Within GGA-PBEsol, rhombohedral Al1 C2 Cu1 O6 (R-3, rhombohedral) (-1.5% biaxial strain in the (0001) plane) (remark: without LO-TO splitting) is found to have an ω_max(Γ) of 1428 cm⁻¹.

Within GGA-PBE, orthorhombic La1 Na1 O6 Zr2 (Pmm2, orthorhombic) (remark: without LO-TO splitting) is found to have an ω_max(Γ) of 736 cm⁻¹.

Within PET-OMat-S (machine-learned potential), Zr2PdPtGeSi (Pmm2) (remark: without LO-TO splitting) is found to have an ω_max(Γ) of 281 cm⁻¹.

LiBaAs (P-6m2) (+2.4% biaxial strain in the (0001) plane) was studied in GGA-PBE (remark: without LO-TO splitting), where its ω_max(Γ) equals 308 cm⁻¹.

monoclinic Al1 Ga2 In3 P6 (C2, monoclinic) was studied in PET-OMat-S (machine-learned potential) (remark: without LO-TO splitting), where its ω_max(Γ) equals 396 cm⁻¹.

Within SevenNet-0 (machine-learned potential), orthorhombic Ge1 O2 Se2 Sn1 (Cmmm, orthorhombic) (remark: doubtful: it relaxed to a cell whose proportions differ from the given one's by over 8%; without LO-TO splitting) is found to have an ω_max(Γ) of 528 cm⁻¹.

Within PET-OMat-S (machine-learned potential), hexagonal Hf1 Zr1 (P-6m2, hexagonal) (+3% biaxial strain in the (0001) plane, other dimensions held) (remark: without LO-TO splitting) is found to have an ω_max(Γ) of 109 cm⁻¹.

A two-dimensional (2D) nanosheet of Se2 W1 was studied in PET-OMAD-S (machine-learned potential) (remark: without LO-TO splitting), where its ω_max(Γ) equals 306 cm⁻¹.

tetragonal Al1 As3 In2 (I-4m2, tetragonal) (-3% uniaxial strain along [110]) was studied in rev-vdW-DF2 (remark: without LO-TO splitting), where its ω_max(Γ) equals 341 cm⁻¹.

When Mg (P63/mmc) is measured, the highest zone-centre phonon is 7.23 THz (hcp, 290 K, Γ3+ mode, from force-constant fit to measured phonon data). hcp Mg (P63/mmc, hexagonal) was studied in vdW-DF-cx (remark: without LO-TO splitting), where its ω_max(Γ) equals 268 cm⁻¹.

Na2TaNbO6 (R3) was studied in GGA-PBE (remark: without LO-TO splitting), where its ω_max(Γ) equals 766 cm⁻¹.

Al2NP (P3m1) (+2.4% biaxial strain in the (10-10) plane) was studied in PET-MAD-S 1.6 (machine-learned potential) (remark: without LO-TO splitting), where its ω_max(Γ) equals 634 cm⁻¹.

Measurements on BeSe (F-43m) find a highest zone-centre phonon of 501 cm⁻¹ (film, Raman scattering). BeSe (P63/mmc) was studied in GGA-PBEsol (remark: without LO-TO splitting), where its ω_max(Γ) equals 516 cm⁻¹.

orthorhombic Al1 La2 O7 Ta1 (Cmmm, orthorhombic) was studied in MACE-MPA-0 (machine-learned potential) (remark: without LO-TO splitting), where its ω_max(Γ) equals 785 cm⁻¹.

Au2AlSn (P-6m2) (-2.25% uniaxial strain along [0001], other dimensions held) was studied in revPBE (remark: without LO-TO splitting), where its ω_max(Γ) equals 200 cm⁻¹.

Within MACE-MPA-0 (machine-learned potential), C15 TaV2 (Fd-3m, cubic) (-1% uniaxial strain along [001]) (remark: without LO-TO splitting) is found to have an ω_max(Γ) of 242 cm⁻¹.

AgAuTe (Cmcm) (-1.5% uniaxial strain along [001]) was studied in PET-OMat-S+D3(BJ) (machine-learned potential) (remark: doubtful: it relaxed to a cell whose proportions differ from the given one's by over 8%; without LO-TO splitting), where its ω_max(Γ) equals 183 cm⁻¹.

Experimentally, Co3S4 (cubic thiospinel, Fd-3m) has a highest zone-centre phonon of 389 cm⁻¹ (film, Raman spectroscopy). Co3S4 (Fd-3m) was studied in r2SCAN meta-GGA (remark: without LO-TO splitting), where its ω_max(Γ) equals 412 cm⁻¹.

Measurements on unstrained RbF (Fm-3m) find a highest zone-centre phonon of 156 cm⁻¹ (far-infrared reflection). rocksalt RbF (-1% biaxial strain in the (110) plane) was studied in PET-MAD-S 1.6 (machine-learned potential) (remark: without LO-TO splitting), where its ω_max(Γ) equals 175 cm⁻¹.

Within MACE-MPA-0 (machine-learned potential), cubic perovskite SrNbO3 (Pm-3m, cubic) (remark: without LO-TO splitting) is found to have an ω_max(Γ) of 538 cm⁻¹.

Within GGA-PBEsol, B2 MgSc (-2% uniaxial strain along [110]) (remark: without LO-TO splitting) is found to have an ω_max(Γ) of 270 cm⁻¹.

A two-dimensional (2D) nanosheet of Br2 Ge1 was studied in PET-OMAD-S (machine-learned potential) (remark: without LO-TO splitting), where its ω_max(Γ) equals 210 cm⁻¹.

Within MACE-MPA-0 (machine-learned potential), RuTiSi4 (R-3m) (remark: without LO-TO splitting) is found to have an ω_max(Γ) of 355 cm⁻¹.

tetragonal Ge2 O6 Sn1 Ti1 (P4mm, tetragonal) was studied in MACE-MPA-0 (machine-learned potential) (remark: without LO-TO splitting), where its ω_max(Γ) equals 865 cm⁻¹.

When C (diamond, Fd-3m) is measured, the highest zone-centre phonon is 1332 cm⁻¹ (single crystal, Raman). Within GFN1-xTB (tight binding), bct C (I4/mmm, tetragonal) (remark: without LO-TO splitting) is found to have an ω_max(Γ) of 1353 cm⁻¹.

Within GGA-PBE, rocksalt TiN (remark: without LO-TO splitting) is found to have an ω_max(Γ) of 505 cm⁻¹.

Within AM05, rhombohedral Cd1 Pb1 S1 Se1 (R3m, rhombohedral) (on the lattice of MgPbSSe) (remark: without LO-TO splitting) is found to have an ω_max(Γ) of 215 cm⁻¹.

trigonal As1 P1 Sn1 Zn1 (P3m1, trigonal) was studied in MACE-MPA-0 (machine-learned potential) (remark: without LO-TO splitting), where its ω_max(Γ) equals 316 cm⁻¹.

Within DFT-LDA, a two-dimensional (2D) nanosheet of Al4 S1 Se2 Te1 (+1.5% biaxial strain in its plane) (remark: without LO-TO splitting) is found to have an ω_max(Γ) of 455 cm⁻¹.

When As1 B1 (zinc blende, F-43m) is measured, the highest zone-centre phonon is 698 cm⁻¹ (single crystal, 294 K, Raman spectroscopy). hexagonal As1 B1 (P63/mmc, hexagonal) was studied in GFN1-xTB (tight binding) (remark: without LO-TO splitting), where its ω_max(Γ) equals 862 cm⁻¹.

In the lab, unstrained YPO4 (I41/amd) shows a highest zone-centre phonon of 1058 cm⁻¹ (Raman). tetragonal YPO4 (+4.5% shear strain between [100] and [001]) was studied in r2SCAN meta-GGA (remark: without LO-TO splitting), where its ω_max(Γ) equals 1060 cm⁻¹.

Experimentally, HfSiO4 (I41/amd) has a highest zone-centre phonon of 1022 cm⁻¹ (powder, Raman spectroscopy). Within optB88-vdW, HfSiO4 (Cmmm) (remark: without LO-TO splitting) is found to have an ω_max(Γ) of 839 cm⁻¹.